DFT results

[HISS] herzenbergite (stannous sulfide): calculated energy band gap = 1.5 eV [measured: band gap 1.08 eV (orthorhombic, single crystal, 300 K, indirect, optical absorption)]
[r²SCAN] Sc3HfGa2C2 (P3m1): cell volume per atom = 17 Å^3/atom
[HSE06] Al3 Mn1 Rh2 (P4/mmm), (001) plane strained biaxially by +1.5%: calculated energy band gap = 0.0 eV
[PBEsol] Mg2 Na2 P1 Sb1 (P4mm) (remark: doubtful): static dielectric constant = 19
[PBEsol] BaO (P63/mmc): wavenumber of the lowest-lying optical phonon at the Brillouin zone centre (negative if imaginary) = 75.87 1/cm, direction-averaged optical dielectric constant = 3.728, mean long-wavelength refractive index = 1.931, signed birefringence (nε − nω) = -0.007 [measured: BaO (Fm-3m): electronic permittivity 4 (square of refractive index); BaO (halite type, Fm-3m): refractive index 1.958 (at 589 nm)]
[PET-OMat-S (machine-learned potential)] Ta2Nb2CN (P3m1), +1% biaxial strain in the (11-20) plane: wavenumber of the lowest-lying optical phonon at the Brillouin zone centre (negative if imaginary) = 50.11 1/cm
[LDA] Ga2 Se2 Te1 (R-3m), (0001) plane strained biaxially by +0.5%: cell volume per atom = 22 Å^3/atom [measured: unstrained Ga2 Se2 Te1 (I41md): volume 28.26 Å³/atom (diffraction)]
[WC] As2 Lu3 S1 (P-3m1): average DOS within approximately ±0.2 eV of the Fermi level = 0.242 states/eV per atom
[PBEsol+D3(BJ)] Br2 I2 Sn1 (C2/c), P = 3 GPa: calculated minimum direct energy gap = 1.410 eV
[AM05] Ca3 Hf2 N6 Zr1 (C2/m) (remark: doubtful: it includes the strain energy of another functional's geometry): alloy formation enthalpy from the R-3m parent compounds CaHfN2 and CaZrN2 = 0.898 meV per atom
[optB88-vdW] Ba2 Cu1 F2 O2 (I4/mmm): average DOS within approximately ±0.2 eV of the Fermi level = 0.107 states/eV per atom
[PBEsol] Ba2 Ga1 Zn3 (Pmm2): wavenumber of the lowest-lying optical phonon at the Brillouin zone centre (negative if imaginary) = 51.00 1/cm
[SOGGA] Al4 As2 P1 Sb1 (R3m) (remark: doubtful: the gap is so narrow that the bands may be inverted): hole effective mass mh* harmonically averaged over directions = 0.262 m_0
[r²SCAN] Al2 Ba1 In1 Pd1 (I4mm): average DOS within approximately ±0.2 eV of the Fermi level = 0.468 states/eV per atom, orientationally averaged unscreened plasma frequency = 4.834 eV, in-plane Drude plasma frequency = 5.065 eV, Drude plasma frequency for light polarized along c = 4.336 eV, direction-averaged ρλ = 14.86 10⁻¹⁶ Ω m², basal-plane resistivity scaling figure of merit (ρ0λ) = 13.21 10⁻¹⁶ Ω m²
[BEEF-vdW] F2 O6 P2 Se1 (P-3): E_form = -1.8 eV atom⁻¹
[r2SCAN+rVV10] As1 Co4 Ni4 P3 (I4mm): alloy formation enthalpy from the P4/nmm parent compounds CoNiP and CoNiAs = 8.414 meV per atom
[MEAM (force field)] AlN (aluminium nitride), +2% axial strain along [0001] at fixed cross-section: ΔE vs. the undeformed cell = 4.574 meV per atom, uniaxial stress σ (positive in tension) = 6.969 GPa
[r2SCAN+rVV10] Al4 Cu2 Fe1 (I4/mmm): average DOS within approximately ±0.2 eV of the Fermi level = 0.455 states/eV per atom
[PBEsol] Au1 Cu1 Hg1 S4 Sn1 (I-4): cell volume per atom = 22 Å^3/atom
[HSE06] SrTe (strontium monotelluride) (P63/mmc), uniaxial strain ∥ [11-20]: +2.4%: calculated minimum direct energy gap = 2.909 eV [measured: unstrained SrTe (Fm-3m): smallest direct gap 3.6 eV (optical spectroscopy)]
[r²SCAN] Al1 In2 Mg1 Sr2 (Cm), uniaxial strain ∥ [010]: +2.25%: largest Sr–ligand distance in the first coordination shell = 4.333 Å, average strain perpendicular to the loading direction = -0.544 %
[PBE0] KRbTiF4Cl2 (Cm): G_Hill = 7.48 GPa, E_VRH = 19.16 GPa, highest phonon frequency at q = 0 for the cell used in the calculation = 600.6 1/cm, alloy formation enthalpy from the C2/m parent compounds Rb2TiF4Cl2 and K2TiF4Cl2 = 2.233 meV per atom, νH = 0.280, longitudinal sound velocity vl (polycrystalline) = 2.983 km s⁻¹
[B3PW91] H4 Pt1 Sr2 (I4/mmm): cell volume per atom = 15 Å^3/atom
[r2SCAN+rVV10] V3 W5 (Im-3m): E_form = -0.1 eV atom⁻¹